First-principles data

crystal; symmetry; system; functional; volume per atom [Å³ per atom]; experiment
SF6; Im-3m, cubic; under an applied pressure of 8 GPa; CHGNet 0.3.0+D3(BJ) (machine-learned potential); 11.3; SF6 (C2/m) at ambient pressure: volume 12.64 Å³/atom (diffraction)
Hg2AgAlTe4; I-42m, tetragonal; -; PET-OMAD-S (machine-learned potential); 32.3; -
AlPTe3Se; P1; -; r2SCAN+rVV10; 30.9; -
AuCu; Pm-3m, cubic; -; OFR2; 14.3; AuCu (P4/mmm): volume 14.39 Å³/atom (diffraction)